| Formula | Symmetry | System | measured | Method | Remark | Result |
|---|---|---|---|---|---|---|
| Sc2S2Se | R-3m | - | - | rev-vdW-DF2 | - | formation enthalpy -1.91 eV/atom |
| FeSeSN3Cl2 | P-1 | - | - | r2SCAN+rVV10 | - | highest spin moment of any atom 2.910 μB |
| ZrIrNiSn | R3m | +2.4% uniaxial strain along [11-20] | - | r2SCAN | - | average volume per atom 16.7 Å³/atom |
| Ba3SrPd4Te4 | C2 | biaxial ε_∥ = +1.5%, (010) plane | - | MACE-MPA-0 (machine-learned potential) | - | strain-induced change in total energy 3.039 meV/atom; average in-plane stress (tensile positive) 1.053 GPa |
| B19 MoRh | Pmma | -2.4% uniaxial strain along [100] | - | WC | - | electronic DOS in a window of about ±0.2 eV centered on the Fermi energy 0.827 states/eV per atom; mean Fermi velocity ⟨v_F⟩ 4.768 10⁵ m/s |
| CoNi4 | I4/m | strained +3% in shear between [110] and [001] | - | HSE06 | - | electronic DOS in a window of about ±0.2 eV centered on the Fermi energy 0.280 states/eV per atom; spin polarization near the Fermi level -31.64 %; highest spin moment of any atom 2.137 μB |
| MgHg3S2Se2 | R-3m | constrained to the MgPb3S2Se2 lattice | - | HSE06 | - | electronic DOS in a window of about ±0.2 eV centered on the Fermi energy 0.308 states/eV per atom |
| Hf5ZrC4N2 | C2/m | - | - | r2SCAN | - | lattice constant a 16.95 Å; unit cell dimension b 3.260 Å; c-axis lattice parameter 5.647 Å; mass density 11.96 g/cm³; average nearest-neighbor distance 2.277 Å; conventional unit cell angle β 109.5 degrees |
| SrLa2ZrO6 | R-3 | - | - | r2SCAN | doubtful | average electron effective mass 0.60 m_e |
| CrCo3 | I4/mmm | biaxial ε_∥ = +1%, (001) plane | - | MEAM (force field) | - | average volume per atom 11.2 Å³/atom |
| Sn2Zn2SeTe3 | P3m1 | - | - | HSE06 | - | calculated smallest direct gap 1.237 eV |
| Cd6S2Se3Te | Pm | uniaxial strain ∥ [001]: -0.8% | - | HSE06@PBE | - | calculated smallest direct gap 1.107 eV |
| Zn2Ga3AlO8 | R-3m | strained +5.4% in shear between [1-100] and [0001] | - | mBJ | doubtful | m_h* (harmonic average over directions) 1.911 m_e |
| Mo3Pd | Pm-3n | - | - | TM | - | average volume per atom 15.3 Å³/atom |
| Li2Al2SeS3 | Fmm2 | P1 ordered phase, 67% dissimilar pairs | - | HSE06 | - | relative energy vs. C2 ordering 22.76 meV/atom |
| GePtO4 | I41md | - | - | MACE-MPA-0 (machine-learned potential) | - | compression modulus 179 GPa |
| SrLu2HfO6 | R-3 | biaxial ε_∥ = +2%, (0001) plane | - | r2SCAN | - | average electron effective mass 0.46 m_e |
| C26H28N4O2 | P21/c | pressure: 1 GPa | - | rVV10 | - | softest optical mode frequency at q = 0 (negative if unstable) 29.95 cm⁻¹ |
| Ca2Au3As4 | P4mm | - | - | PBEsol | - | formation enthalpy -0.45 eV/atom |
| Y3PdZn2 | P4/mmm | - | - | PET-OMat-S (machine-learned potential) | - | C44 32.87 GPa; Poisson's ratio (Hill) 0.295; v_L (polycrystal) 4.181 km/s; isotropic aggregate V_S 2.254 km/s; Θ_D (elastic) 265.6 K |
| Gd3Pt2In3 | P-62m | - | - | SevenNet-0 (machine-learned potential) | - | isotropic shear modulus μ (Hill approximation) 19.79 GPa; VRH Young's modulus 54.60 GPa; C11 108.0 GPa; C12 74.71 GPa; C13 60.68 GPa; C33 85.43 GPa |
| RhNi2Cu2Al5 | P4mm | +0.5% biaxial strain in the (001) plane | - | r2SCAN+SOC | - | calculated E_g 0.00 eV |
| C4H12F4O2Se2Sn2 | P-1 | pressure: 0.5 GPa | - | r2SCAN+D3(BJ)-ATM | - | calculated E_g 3.99 eV |
| BaMg2Ge2 | I4/mmm | - | - | HSE06 | doubtful: it includes the strain energy of another functional's geometry | formation enthalpy -0.52 eV/atom |
| Fe6InSb | P4/mmm | biaxial ε_∥ = +1.2%, (001) plane | - | PBEsol | - | strain-induced change in total energy 1.602 meV/atom; average in-plane stress (tensile positive) 1.584 GPa |
| Mg8SSe7 | P3m1 | - | - | revPBE0 | - | calculated E_g 4.52 eV |
| SnGeS4 | P-42c | - | - | HSE06 | - | calculated smallest direct gap 2.339 eV |
| LaScOS2 | P4/nmm | - | - | PBEsol | - | reflectance R at λ = 589 nm 30.28 %; real part of the complex refractive index at 589 nm 3.433; 589 nm extinction coefficient 0.213; real part of the complex refractive index at 193 nm 2.080; 193 nm extinction coefficient 1.562 |
| CuInSn | R-3m | - | - | HISS+SOC | - | electronic DOS in a window of about ±0.2 eV centered on the Fermi energy 0.351 states/eV per atom |
| delta-NbNi3 | - | strained +0.75% in shear between [010] and [100] | - | r2SCAN+rVV10+SOC | - | electronic DOS in a window of about ±0.2 eV centered on the Fermi energy 0.621 states/eV per atom |
| FeCuSi | Cmcm | pressure: 8 GPa | - | HISS | - | electronic DOS in a window of about ±0.4 eV centered on the Fermi energy 0.186 states/eV per atom; highest spin moment of any atom 2.631 μB |
| InGaS3 | P61 | pressure: 4.5 GPa | InGaS3 (P61) at ambient pressure: band gap 2.73 eV (imaging spectroscopic ellipsometry) | GAM | - | calculated smallest direct gap 2.717 eV |